Calculations on rubidium oxide (Rb2O) (P42/mnm, tetragonal) with rev-vdW-DF2 yield a calculated density of 3.41 g/cm³ and a N(E_F) of 0.041 per eV per atom. When Rb2O (Fm-3m) is measured, the density is 4 g/cm³.
Calculations on the mercury zinc fluoride HgZnF3 (P-31m, trigonal) with r2SCAN yield a formation energy from the elements of -2.1 eV atom⁻¹.
With HSE06, we obtain for Si4OCl4 (Pm, monoclinic) a calculated bandgap of 2.0 eV.
Calculations on the potassium tantalum sulfide KTa3S6 (P-62m, hexagonal) with r2SCAN yield a spectral width of the transparent region above the lowest plasmon frequency of 1.29 eV, a width of the energy window where the principal components of Re ε differ in sign of 0.75 eV, a metric chroma (C*) of 9, a CIELAB L* of 54, a color coordinate a* of 2 and a CIELAB b* of -9.
Calculations on cesium auride (CsAu) (Fm-3m, cubic) with HSE06 yield a formation energy from the elements of -0.2 eV atom⁻¹.
Calculations on palladium hydride (PdH) (P63mc, hexagonal) with linear response in r2SCAN yield an EPC constant λ of 0.54.
With HSE06, we obtain for the magnesium zinc tantalum oxide Mg5Zn3Ta4O18 (P3, trigonal) a calculated minimum direct band gap of 5.51 eV.
Calculations on eta-MgZn2 with r2SCAN, from the optical spectrum yield a free-carrier plasma energy of 5.34 eV.
Calculations on the neodymium platinum germanide NdPt2Ge2 (I4/mmm, tetragonal) with r2SCAN+rVV10 (remark: 4f moments left out) yield a net magnetization of 0.0 Bohr magnetons per atom.
Calculations on the potassium sodium hydride KNaH2 (R-3m, rhombohedral) with the Bethe-Salpeter equation (on r2SCAN's bands) yield a BSE binding energy of the lowest singlet exciton of 1.106 eV, an energy of the first bright exciton relative to the lowest singlet exciton of 0.000 meV, a total oscillator strength per unit volume of the lowest-energy bright exciton of 11.23 per nm³, a f_osc (first bright exciton, optimal polarization) of 16.8 per nm³ and an exciton singlet–triplet splitting of 387.0 meV.
With r2SCAN+rVV10, we obtain for sodium hexachlorozirconate (Na2ZrCl6) (P21/c, monoclinic) (remark: without LO-TO splitting) a highest Γ-point phonon frequency of 329 cm⁻¹.
With r2SCAN, we obtain for intermetallic Ni2Zn3 (P4/m, tetragonal) a calculated density of 8.69 g/cm³, a decomposition energy (negative if stable) of 27 meV atom⁻¹, a cohesive energy (E_coh) of 2.95 eV atom⁻¹ and a N(E_F) of 0.40 per eV per atom.
With PBEsol, harmonic, we obtain for the yttrium thorium sulfide YThS2 (R-3m, rhombohedral) a lowest zone-centre optic phonon wavenumber calculated with PBEsol (negative when imaginary) of 118 cm⁻¹, a GGA-PBEsol frequency of the top Gamma-point phonon excluding the LO shift of 305 cm⁻¹, a lowest cell-doubling zone-boundary phonon frequency from PBEsol (imaginary frequencies given as negative) of 67 cm⁻¹, a PBEsol minimum phonon frequency ω_min (negative if imaginary, otherwise set to 0) of 0 cm⁻¹, a highest phonon frequency calculated with PBEsol of 311 cm⁻¹ and a ⟨ω_ph⟩ from PBEsol of 197 cm⁻¹.
Calculations on the calcium gallium telluride CaGa2Te4 (P-42m, tetragonal) with r2SCAN+rVV10 yield a net magnetization of 0.0 Bohr magnetons per atom.
With r2SCAN, we obtain for 1H-CaAlSi (P-6m2) an average volume per atom of 22 Å³/atom.
Calculations on B1 lead telluride with r2SCAN+rVV10 yield an average volume per atom of 34 Å³/atom. Experiment gives PbTe (Fm-3m) a volume of 33.61 Å³/atom (298 K, diffraction).
With r2SCAN, we obtain for WO3 (P63) a net magnetization of 0.0 Bohr magnetons per atom.
Calculations on Cu2ZnSiTe4 (Pmn21, orthorhombic) with r2SCAN yield a calculated density of 5.71 g/cm³, a decomposition energy (negative if stable) of 11 meV atom⁻¹ and a cohesive energy (E_coh) of 3.10 eV atom⁻¹. In experiments on Cu2ZnSiTe4 (stannite, I-42m), the density is 5.77 g/cm³ (300 K, X-ray).
With r2SCAN, we obtain for antiperovskite Ca3BiN (Pm-3m) an average volume per atom of 23 Å³/atom. Experiment gives it a volume of 23.36 Å³/atom (diffraction).
With r2SCAN, we obtain for the praseodymium palladium phosphide PrPdP (P63/mmc, hexagonal) a calculated density of 7.49 g/cm³, a decomposition energy (negative if stable) of -60 meV atom⁻¹ and a N(E_F) of 0.29 per eV per atom.
With r2SCAN+rVV10, we obtain for CaSb2S4 (R-3m, rhombohedral) an average volume per atom of 24 Å³/atom.
Calculations on SrAg2GeS4 (I222, orthorhombic) with r2SCAN+rVV10 yield a formation energy from the elements of -0.9 eV atom⁻¹.
With r2SCAN, we obtain for intermetallic LuRu2In (Fm-3m, cubic) a B_0 of 154 GPa.
Calculations on intermetallic MgIrPtAl (F-43m, cubic) with PBEsol yield a net magnetization of 0.0 Bohr magnetons per atom.
With HSE06, we obtain for the barium lead fluoride BaPbF4 (R-3m, rhombohedral) an average volume per atom of 19 Å³/atom.
With r2SCAN+U, we obtain for the rubidium strontium cobalt oxide RbSrCo2O4 (I-4, tetragonal) a maximum on-site magnetic moment of 2.79 Bohr magnetons, a saturation magnetization of 0.10 T and an E(lowest non-FM order) − E(FM) of -100 meV per magnetic atom.
With r2SCAN, we obtain for the lanthanum beryllium boride LaBeB (P-6m2, hexagonal) a net magnetization of 0.1 Bohr magnetons per atom.
With r2SCAN, we obtain for rhodium monotelluride (RhTe) (P63/mmc, hexagonal) a width of the energy window where the principal components of Re ε differ in sign of 0.00 eV, a metric chroma (C*) of 14, a CIELAB L* of 82, a color coordinate a* of -3, a CIELAB b* of 14 and a lowest principal plasma energy of 5.19 eV.
Calculations on rock salt dysprosium monosulfide with r2SCAN yield a spectral width of the transparent region above the lowest plasmon frequency of 0.00 eV, a width of the energy window where the principal components of Re ε differ in sign of 0.00 eV, a metric chroma (C*) of 26, a CIELAB L* of 92, a color coordinate a* of -5 and a CIELAB b* of 26.
With r2SCAN, we obtain for the nickel rhodium hydride NiRhH2 (R-3m, rhombohedral) a highest zone-centre vibrational wavenumber excluding the longitudinal-optical (LO) shift of 841 cm⁻¹, a frequency of the lowest-lying optical mode of 115 cm⁻¹ and a frequency ω for in-phase motion of hydrogen and its periodic copies of 510 cm⁻¹.
Calculations on NaBeAs (P63/mmc) with r2SCAN+rVV10 yield a m*_DOS,e of 2.232 mₑ, a m*_e along the lightest axis of 0.551 mₑ, a largest principal value of the conduction-band effective mass tensor of 0.555 mₑ, an energy of the next band above the CBM at the same k-point, relative to the CBM of 0.95 eV, a density of states effective mass of holes m_dh of 1.397 mₑ and an effective hole mass m_h* along the direction of smallest mass of 0.347 mₑ.
Calculations on cobalt monogermanide (CoGe) (P-62m, hexagonal) with PBE yield a calculated density of 7.83 g/cm³, a cohesive energy (E_coh) of 4.60 eV atom⁻¹ and a N(E_F) of 0.30 per eV per atom. Experimentally, CoGe (Ni3Sn4 type, C2/m) has a density of 8.24 g/cm³ (pycnometric).